According to r2SCAN meta-GGA, Sn₃AuPd₅ (No. 193) has a volume of 17.2 Å³/atom.
According to r2SCAN meta-GGA, NpEuO₄ (No. 15) has a volume of 13.5 Å³/atom.
At the r²SCAN+U+rVV10 level, Ni5(TeO3)4Cl2 (C2/c) shows a volume of 14.6 Å³/atom. In the lab, Ni5(TeO3)4Cl2 (C2/c) shows a volume of 14.85 Å³/atom (diffraction).
At the r2SCAN meta-GGA level, ScAsSe (No. 62) shows a volume of 19.8 Å³/atom.
At the r²SCAN+rVV10 level, KFr₃Se₂ (No. 115) shows a volume of 48.3 Å³/atom.
At the r2SCAN meta-GGA level, GaZn₅Ni₆ (No. 10) shows a volume of 11.6 Å³/atom.
At the r2SCAN meta-GGA level, K3PaNb2O9 (P-3m1) shows a volume of 13.9 Å³/atom.
According to r²SCAN+rVV10, PaLi₂Se₃ (No. 71) has a volume of 22.9 Å³/atom.
According to r2SCAN meta-GGA, ZnMgS₂ (No. 115) has a volume of 21.1 Å³/atom.
At the r2SCAN meta-GGA level, Ga₂Zr (No. 141) shows a volume of 17.7 Å³/atom. In the lab, Ga2Zr (Cmmm) shows a volume of 17.69 Å³/atom (diffraction).
At the r2SCAN meta-GGA level, Sc5Al2Sb (I4/mcm) shows a volume of 21.8 Å³/atom.
According to r2SCAN meta-GGA, Ni₇Ce₂P₄ (No. 31) has a volume of 13.6 Å³/atom. Experiment gives it a volume of 13.95 Å³/atom (293 K, diffraction).
According to r2SCAN meta-GGA, TcK₂Cs₃O₆ (No. 12) has a volume of 19.3 Å³/atom.
According to r²SCAN+U, TiBi₂₅O₃₉ (No. 1) has a volume of 16.6 Å³/atom.
At the r²SCAN+rVV10 level, C10H14N2O4S (P-1) shows a volume of 9.5 Å³/atom.
At the r2SCAN meta-GGA level, Ti2RhAl3 (P63/mmc) shows a volume of 15.5 Å³/atom.
At the r2SCAN meta-GGA level, Co₃ZrSc₂ (No. 164) shows a volume of 15.8 Å³/atom.
At the r2SCAN meta-GGA level, Bi₃CaO₇ (No. 62) shows a volume of 15.5 Å³/atom.
At the r2SCAN meta-GGA level, NpBaKO₄ (No. 107) shows a volume of 18.2 Å³/atom.
According to r²SCAN+rVV10, CuNb2Te4 (P3m1) has a volume of 24.9 Å³/atom.
According to r2SCAN meta-GGA, Ga₃Ru₂Ba (No. 63) has a volume of 19.7 Å³/atom.
According to r²SCAN+rVV10, Ag₂TeSeS₂ (No. 9) has a volume of 23.5 Å³/atom.
According to r2SCAN meta-GGA, OsScB₂ (No. 62) has a volume of 11.3 Å³/atom.
At the r2SCAN meta-GGA level, AlNiSi (No. 62) shows a volume of 13.8 Å³/atom.
According to r2SCAN meta-GGA, Pd2Si (P-62m) has a volume of 14.1 Å³/atom. In experiments on it, the volume is 13.94 Å³/atom (diffraction).
According to r2SCAN meta-GGA, Mg2Pd2Pt4B (I4/mmm) has a volume of 14.6 Å³/atom.
According to r2SCAN meta-GGA, Y2PtGe (P21/m) has a volume of 22.9 Å³/atom.
According to r2SCAN meta-GGA, Pb₃CaCs₄F₁₂ (No. 229) has a volume of 21.5 Å³/atom.
At the r²SCAN+rVV10 level, C₁₉H₁₅FO₂ (No. 2) shows a volume of 9.4 Å³/atom.
According to r²SCAN+U+rVV10, MnH₂I₂ (No. 12) has a volume of 26.7 Å³/atom.
According to r2SCAN meta-GGA, Ir₃TaTi₂ (No. 51) has a volume of 15.3 Å³/atom.
At the r2SCAN meta-GGA level, Hf2MnCo5B2 (P4/mbm) shows a volume of 11.3 Å³/atom.